First-principles data

r2SCAN gives La4Zn2S (#12) a mean atomic volume of 29.6 Å3/atom.
r2SCAN+rVV10 gives Li2In2GeSe6 (#9) a mean atomic volume of 25.8 Å3/atom. Measurements on it find a volume of 25.68 Å³/atom (296 K, diffraction).
r2SCAN predicts that CaYCu2Sn2 (P-3m1) has a mean atomic volume of 22.5 Å3/atom.
r2SCAN gives PdGe2 (#225) a mean atomic volume of 18.1 Å3/atom.